First-principles data

At the r2SCAN+rVV10 level, thallium zirconium sulfide (Tl$_{4}$ZrS$_{4}$) (space group C2/m) shows a calculated maximum gap around the Fermi energy of 1.413 eV and a calculated gap between the highest occupied and lowest unoccupied levels of 1.413 eV.
According to r²SCAN, Sr$_{4}$P$_{2}$ClBr (space group P2/m) has a calculated maximum gap around the Fermi energy of 1.812 eV and a calculated gap between the highest occupied and lowest unoccupied levels of 1.812 eV.
According to CAM-B3LYP, a Ge-for-N substitution in PNF$_{2}$ (space group Cmc2$_{1}$) (substituted fraction x = 1/8) (remark: doubtful) has a calculated maximum gap around the Fermi energy of 4.770 eV.
According to r²SCAN, a P-for-S substitution (2-fold site) in a sheet of tin sulfide (Sn$_{2}$S$_{3}$) (substituted fraction x = 1/18) has a calculated maximum gap around the Fermi energy of 0.643 eV and a calculated gap between the highest occupied and lowest unoccupied levels of 0.000 eV.
According to HSE06, a S-for-P substitution in IrPTe (space group Pca2$_{1}$) (substituted fraction x = 1/8) has a calculated maximum gap around the Fermi energy of 0.985 eV and a calculated gap between the highest occupied and lowest unoccupied levels of 0.000 eV.
At the HSE06 level, Au substituting for Sn in rutile SnO2 (space group P42/mnm) (1 in 8) (remark: doubtful: the run may have ended in a false, metastable or unconverged electronic or spin state) shows a calculated maximum gap around the Fermi energy of 1.430 eV, a calculated gap between the highest occupied and lowest unoccupied levels of 0.000 eV, a total spin moment m$_{s}$ of the cell of 0.000 μB and a maximum local spin moment of 0.000 μB. In the lab, undoped SnO2 (P42/mnm) shows an optical gap of 3.63 eV (powder, diffuse reflectance).
At the HSE06 level, an Al-for-Ge substitution (next to 2 Si and 2 Sn) in Sn$_{3}$Ge$_{2}$Si$_{7}$ (space group Pm) (substituted fraction x = 1/4) shows a calculated maximum gap around the Fermi energy of 0.286 eV and a calculated gap between the highest occupied and lowest unoccupied levels of 0.000 eV.
According to HSE06+D3(BJ), a P-for-Te substitution (site 2 of 2) in In$_{4}$Te$_{2}$SeS (space group R3m) (substituted fraction x = 1/8) has a calculated maximum gap around the Fermi energy of 0.599 eV and a calculated gap between the highest occupied and lowest unoccupied levels of 0.000 eV.
At the evGW0@r2SCAN level, a Pb-for-Cd substitution in cadmium tin oxide (Cd$_{2}$SnO$_{4}$) (space group Pbam) (substituted fraction x = 1/8) shows a calculated maximum gap around the Fermi energy of 2.135 eV and a calculated gap between the highest occupied and lowest unoccupied levels of 2.135 eV.
At the r²SCAN level, HgZn$_{6}$S$_{5}$Se$_{2}$ (space group Cm) shows a calculated maximum gap around the Fermi energy of 0.717 eV and a calculated gap between the highest occupied and lowest unoccupied levels of 0.717 eV.
At the HSE12 level, CdZn2S2Se (space group R3m) shows a calculated maximum gap around the Fermi energy of 2.068 eV and a calculated gap between the highest occupied and lowest unoccupied levels of 2.068 eV.
According to HSE06, an Ir-for-Te substitution in beta-TeO$_{3}$ (substituted fraction x = 1/8) has a calculated maximum gap around the Fermi energy of 1.799 eV, a calculated gap between the highest occupied and lowest unoccupied levels of 1.799 eV, a total spin moment m$_{s}$ of the cell of 3 μB and a maximum local spin moment of 1.516 μB. Experimentally, undoped TeO3 (VF3-type rhombohedral (phase I, beta-TeO3), R-3c) has a band gap of 3.25 eV (powder).
At the HSE06 level, Fe substituting for Mg in BaMgBiF (space group P4/nmm) (1 in 8) shows a calculated maximum gap around the Fermi energy of 1.154 eV, a calculated gap between the highest occupied and lowest unoccupied levels of 1.154 eV, a total spin moment m$_{s}$ of the cell of 4 μB and a maximum local spin moment of 3.609 μB. Measurements on undoped BaMgBiF (LaOAgS-type (1111) tetragonal, P4/nmm) find a band gap of 0.9 eV (powder, diffuse reflectance).
According to HSE06, rhombohedral KNbO$_{3}$ (space group R3m) has a calculated maximum gap around the Fermi energy of 3.679 eV and a calculated gap between the highest occupied and lowest unoccupied levels of 3.679 eV.
At the DD-PBE0 level, a P-for-O substitution (site 2 of 4) in magnesium zirconium tantalum oxide (MgZrTa$_{2}$O$_{8}$) (space group P2) (substituted fraction x = 1/16) shows a calculated maximum gap around the Fermi energy of 2.029 eV, a calculated gap between the highest occupied and lowest unoccupied levels of 2.029 eV, a total spin moment m$_{s}$ of the cell of 1 μB and a maximum local spin moment of 0.307 μB.
At the HSE06 level, Mg$_{2}$InSbN$_{4}$ (space group Pmn2$_{1}$) shows a calculated maximum gap around the Fermi energy of 2.263 eV and a calculated gap between the highest occupied and lowest unoccupied levels of 2.263 eV.
According to HSE06, Cs2Tl3Br5 (space group C2/m) has a calculated maximum gap around the Fermi energy of 3.710 eV and a calculated gap between the highest occupied and lowest unoccupied levels of 3.710 eV.
According to HSE06, Ca substituting for Ag in AgGa3As2Se2 (space group P-4m2) (1 in 4) has a calculated maximum gap around the Fermi energy of 0.870 eV and a calculated gap between the highest occupied and lowest unoccupied levels of 0.000 eV.
At the HSE06 level, zirconium selenide (ZrSe$_{2}$) (space group P4/nmm) shows a calculated maximum gap around the Fermi energy of 0.835 eV and a calculated gap between the highest occupied and lowest unoccupied levels of 0.835 eV. In the lab, ZrSe2 (P-3m1) shows an optical gap of 1.2 eV (nominal composition, actually Se-deficient, optical measurements).
At the TASK level, an Y-for-Sc substitution in scandium carbide (Sc$_{4}$C$_{3}$) (space group I-43d) (substituted fraction x = 1/32) shows a calculated maximum gap around the Fermi energy of 0.835 eV and a calculated gap between the highest occupied and lowest unoccupied levels of 0.835 eV.
According to HSE06+D3(BJ), a neutral S-on-Te antisite (next to 1 S, 3 Sb and 2 Te) in InSb$_{3}$S$_{2}$Te$_{4}$ (space group P1) (30 atoms per supercell) has a calculated maximum gap around the Fermi energy of 0.722 eV and a calculated gap between the highest occupied and lowest unoccupied levels of 0.722 eV.
According to r²SCAN, a Ni-for-Bi substitution (site 2 of 2) in β-BiTaO$_{4}$ (25% Ni-doped) (remark: doubtful) has a calculated maximum gap around the Fermi energy of 1.157 eV. Experiment gives undoped BiTaO4 (P-1) a band gap of 3.06 eV (powder, UV-vis diffuse reflectance).
According to PBE0, a Cd-for-Ni substitution in O1-NiO$_{2}$ (5.56% Cd-doped) has a calculated maximum gap around the Fermi energy of 2.130 eV, a calculated gap between the highest occupied and lowest unoccupied levels of 2.130 eV, a total spin moment m$_{s}$ of the cell of 2 μB and a maximum local spin moment of 0.329 μB.
According to HSE06, an Au-for-Ga substitution in delafossite CuGaO$_{2}$ (space group R-3m) (25% Au-doped) has a calculated maximum gap around the Fermi energy of 1.730 eV and a calculated gap between the highest occupied and lowest unoccupied levels of 1.730 eV. Experimentally, undoped CuGaO2 (R-3m) has a band gap of 2.55 eV (powder, optical absorption).
At the DSH level, a Be-for-Mg substitution (site 1 of 2) in magnesium lead sulfide (Mg$_{3}$Pb$_{5}$S$_{8}$) (space group Amm2) (substituted fraction x = 1/6) shows a calculated maximum gap around the Fermi energy of 2.081 eV and a calculated gap between the highest occupied and lowest unoccupied levels of 2.081 eV.
According to evGW@r2SCAN, a neutral Te vacancy (site 8 of 8) in BiSb5SeTe8 (space group P1) (30-atom cell) has a calculated maximum gap around the Fermi energy of 0.343 eV and a calculated gap between the highest occupied and lowest unoccupied levels of 0.343 eV.
According to HSE06, kesterite-type Ag$_{2}$ZnGeSe$_{4}$ has a calculated maximum gap around the Fermi energy of 1.263 eV and a calculated gap between the highest occupied and lowest unoccupied levels of 1.263 eV.
At the HSE06 level, BeP2 (space group C2/c) shows a calculated maximum gap around the Fermi energy of 1.570 eV and a calculated gap between the highest occupied and lowest unoccupied levels of 1.570 eV.
At the LDA level, a neutral O vacancy (site 1 of 3) in BaSrSiO4 (space group P21/m) (28-atom cell) shows a calculated maximum gap around the Fermi energy of 2.645 eV and a calculated gap between the highest occupied and lowest unoccupied levels of 2.645 eV.
At the HSE06 level, a neutral Ca vacancy (14-fold site) in Ca9Sn3O2 (space group P-3m1) (28-atom cell) shows a calculated maximum gap around the Fermi energy of 0.231 eV, a calculated gap between the highest occupied and lowest unoccupied levels of 0.231 eV, a total spin moment m$_{s}$ of the cell of 2 μB and a maximum local spin moment of 0.032 μB.
According to r2SCAN+rVV10, a Pb-for-Cu substitution in CuAu-ordered CuAlSe$_{2}$ (substituted fraction x = 1/8) has a calculated maximum gap around the Fermi energy of 1.111 eV and a calculated gap between the highest occupied and lowest unoccupied levels of 0.000 eV. Experiment gives undoped CuAlSe2 (I-42d) a band gap of 2.65 eV.
According to HSE06, neutral F in an interstitial position in CsGeO$_{6}$I (space group P312) (27 atoms per supercell) has a calculated maximum gap around the Fermi energy of 3.415 eV, a calculated gap between the highest occupied and lowest unoccupied levels of 0.849 eV, a total spin moment m$_{s}$ of the cell of 1 μB and a maximum local spin moment of 0.814 μB.